## C6Ge3Ta2Ti (P3m1)
MGGAC results
N(E) within ~0.4 eV of E_F: 0.282 states/eV per atom

## Cu4HgS5 (I-4)
DFT-LDA results
N(E) within ~0.2 eV of E_F: 0.731 states/eV per atom

## wurtzite-kesterite Cu2S4SiZn, -1.5% (001) biaxial strain
MACE-MPA-0 (machine-learned potential) results
E(ε) − E(0): 3.472 meV per atom
mean biaxial stress (tension positive): -2.006 GPa

## NaSc2NbO6 (R3)
r²SCAN results
average electron effective mass: 2.64 m_0

## AgCd2MgTe4 (Ama2)
HSE results
atomic volume: 34 Å3/atom

## Cu2SnTe3 (Cmc2_1), -2% (001) biaxial strain
r²SCAN results
longest center-to-vertex distance in the Te coordination polyhedron: 2.880 Å
lattice strain Δd/d_0 of the (001) planes: 1.218 %

## Cd2Se3Te2Zn3 (R3m), pressurized to 0.5 GPa
HSE results
length of lattice vector a: 4.255 Å
lattice constant c: 52.59 Å
theoretical density: 5.516 g/cc
mean distance to the closest neighbouring atom: 2.573 Å
d_min(Se–first shell): 2.457 Å
longest center-to-vertex distance in the Se coordination polyhedron: 2.651 Å

## BaSrAl2F10 (C2)
sX-LDA results
theoretical energy gap: 9.2 eV

## AlN2Nb3 (P6_3/mmc), -3% (0001) biaxial strain
SevenNet-0 (machine-learned potential) results
E(ε) − E(0): 3.393 meV per atom
mean biaxial stress (tension positive): -1.562 GPa

## FNSiSnZn6 (F-43m)
DFT-LDA results
remark: doubtful
N(E) within ~0.2 eV of E_F: 0.315 states/eV per atom

## Pb4Se4SnTe (R3m)
r2SCAN+rVV10 results
theoretical energy gap: 0.5 eV
experiment: Pb4Se4SnTe (alloy, Fm-3m): band gap = 0.14 eV (300 K, handbook value)

## Cl6GaRu (R-3), +3% (0001) biaxial strain
HSE results
net spin moment: 0.1 μ_B/atom

## CdGeK2SSe3 (Cmc2_1)
PET-OMat-S (machine-learned potential) results
Voigt–Reuss–Hill shear modulus: 10.22 GPa
Young's modulus (Voigt–Reuss–Hill average): 26.27 GPa
maximum zone-centre vibrational frequency of the computational cell: 343.1 cm-1
relative energy E_rel (reference: Cm ordering): -0.785 meV per atom
Poisson's ratio (Voigt–Reuss–Hill average): 0.284
longitudinal wave speed c_L in a polycrystal: 2.950 km/s

## chalcopyrite CuGaTe2, under uniaxial strain of -0.5% in the [110] direction
PET-OMat-S (machine-learned potential) results
atomic volume: 28 Å3/atom

## Ag2BaCdF2Te2 (P4mm)
DFT-LDA results
theoretical energy gap: 0.0 eV

## As2Hf3Sb2Zr (P-3m1), P-3m1 ordered phase, 20% dissimilar pairs
PET-MAD-S 1.6 (machine-learned potential) results
polycrystalline transverse sound velocity: 2.499 km/s
Debye temperature derived from elastic moduli: 296.2 K